Simulation summary

Q: What does DFT (LDA) give for the (010) facet of ordered Mg0.5Zn0.5O (space group C2/m) (6.1 Å thin film)?
A: The ionisation energy is 5.27 eV.

Task: estimate the RPBE result for the (10-10) facet of wurtzite boron nitride (6.6 Å thin film) (remark: doubtful: it includes the strain energy of another functional's geometry).
Answer: γ_surf -0.34 J/m2

Q: What does LDA (VWN) give for PbCa3F8 (space group Pm-3m)?
A: The calculated max. energy gap near EF is 4.852 eV and the calculated energy of the lowest unoccupied state relative to the highest occupied state is 4.852 eV.

Q: What does DFT-HSE06 give for GeSiN2O (space group Cm)?
A: The calculated band gap is 5.02 eV.

Q: What does DFT-PBEsol give for the point defect Zn_Cr in chromium(III) fluoride (space group R-3c) (substituted fraction x = 1/8)?
A: The net μ_spin per cell is 20 μB and the largest single-site spin moment (m_max) is 2.699 μB.

Task: estimate the revPBE result for the (101) facet of Fe2KAs2 (space group I4/mmm) (3.6 Å thin film).
Answer: vacuum work function 4.18 eV

Q: What does SCAN give for the point defect I_Se in pyrite-type palladium diselenide (substituted fraction x = 1/16)?
A: The density of electronic states g(E) within roughly 0.4 eV on either side of the Fermi level is 0.547 states/eV per atom.

Task: estimate the DFT-r2SCAN result for cubic magnesium germanide.
Answer: calculated band gap 0.42 eV
Experimentally, Mg2Ge (Fm-3m) has a band gap of 0.57 eV (optical indirect gap).

Q: What does DFT-PBE give for the (110) facet of CdCa3O4 (space group P4/mmm) (9.5 Å thin film)?
A: The ionisation energy is 3.78 eV.

Q: What does MACE-MPA-0 (machine-learned potential) give for ZrPtGe2 (space group Pmma)?
A: The bulk modulus K is 124 GPa.

Task: estimate the DFT-r2SCAN result for the (110) surface of NbO (space group Pm-3m) (9.9 Å film).
Answer: density of electronic states g(E) within roughly 0.2 eV on either side of the Fermi level 0.537 states/eV per atom

Task: estimate the PBE+D3(BJ) result for As substituting for Te in WHfS2Te2 (space group P-6m2) (1 in 8).
Answer: density of electronic states g(E) within roughly 0.4 eV on either side of the Fermi level 0.492 states/eV per atom